As2S3 (P-1): theory against experiment

Volume. In the lab it is 24.42 Å³/atom (diffraction). Calculations give 21.28 Å³/atom with PET-OMAD-S+D3(BJ) (machine-learned potential), 26.63 Å³/atom with the learned potential PET-MAD, at its own relaxed structure and not DFT's, 24.61 Å³/atom with r2SCAN+D3(BJ), 25.72 Å³/atom with HSE06+D3, 24.26 Å³/atom with rev-vdW-DF2, 23.62 Å³/atom with PBE+D3(BJ), 24.08 Å³/atom with MACE-MPA-0+D3(BJ) (machine-learned potential) and 24.67 Å³/atom with PET-MAD-S 1.6+D3(BJ) (machine-learned potential).